First-principles data

Formula  Symmetry  System  Method  Result  observed
monoclinic Mg2Ge2As3P  No. 5  -  HSE06 with spin-orbit coupling where it matters, over all directions  average electron effective mass 0.16 m0  -
ilmenite-type lithium metaarsenate  -  -  r2SCAN meta-GGA  r2SCAN phonon thermal conductivity in the a direction at room temperature from Boltzmann transport theory 28.55 W/m-K; κ_lat,b (300 K, BTE, r2SCAN) 28.55 W/m-K; c-axis lattice thermal conductivity at room temperature from the Boltzmann transport equation with r2SCAN 7.30 W/m-K; Λ_50 at room temperature (phonon BTE, r2SCAN) 56.1 nm; directionally averaged lattice thermal conductivity κ_l at room temperature for a monoisotopic composition (Peierls–Boltzmann equation, r2SCAN) 21.58 W/m-K; four-phonon contribution to the total scattering rate of heat-carrying phonons at room temperature (BTE, r2SCAN) 6.3 %  -
orthorhombic Cu2SnTeS2  No. 44  -  Boltzmann equation in r2SCAN  ratio of coherence conductivity κ_c to total lattice thermal conductivity κ_L at room temperature (BTE with the r2SCAN functional) 1.69 %; max-to-min anisotropy ratio of the phonon thermal conductivity at room temperature from r²SCAN BTE calculations 1.22; minimum principal component of κ_ph(300 K) from the BTE at the r²SCAN level 4.56 W/m-K; mean phonon Γ/ω (r2SCAN, 300 K) 2.9 %; r2SCAN direction-averaged lattice thermal conductivity κ_L at room temperature 4.89 W/m-K  -
orthorhombic Y4AsS2  No. 63  -  r2SCAN meta-GGA  volume per atom 23.5 Å^3/atom  -
trigonal Sr5Nb4O15  No. 165  -  HSE06 hybrid DFT  calculated direct band gap 4.50 eV; density ρ 5.48 g/cm^3; energy above the lowest-energy combination of other phases -5 meV/atom  optical gap 4.04 eV (at an unstated temperature, from the onset of diffuse reflectance, on a powder); Sr5Nb4O15 (phase not stated): density 5.49 g/cm³ (from XRD lattice parameters)
cubic Sr3Nb4O12  No. 204  -  r2SCAN meta-GGA  shear modulus G 106 GPa; modulus of elasticity 266 GPa  -
rhombohedral ordered Mg0.5Hg0.5O  No. 166  start: r²SCAN  GW (G0W0 from r2SCAN)  calculated electronic band gap 3.61 eV  -
orthorhombic Ho2Pt8B  No. 38  -  r2SCAN meta-GGA  electrical resistivity at 300 K 32.5 micro-ohm cm  -
monoclinic LaY3Sc4O12  No. 6  (121) facet  r2SCAN meta-GGA  surface energy γ 1.37 J/m2  -
trigonal SrZn2As2  No. 164  -  r2SCAN meta-GGA  heat of formation -0.82 eV per atom  -
YNi4Ge2  Pnma  -  r2SCAN meta-GGA  heat of formation -0.45 eV per atom  -
monoclinic Na4SnGe2S6  No. 5  -  r2SCAN meta-GGA  r2SCAN-BTE phonon thermal conductivity at room temperature, maximised over all directions 1.03 W/m-K  -